First-principles data

WC run on 2H-AlN (remark: without LO-TO splitting) finished: highest Γ-point phonon frequency = 717 cm-1; vs experiment: AlN (F-43m): highest zone-centre phonon = 646 cm⁻¹ (film, infrared spectroscopic ellipsometry)
r2SCAN run on hexagonal CrSi2 (remark: without LO-TO splitting) finished: highest Γ-point phonon frequency = 491 cm-1; vs experiment: highest zone-centre phonon = 456 cm⁻¹ (single crystal, 295 K, circularly polarised Raman)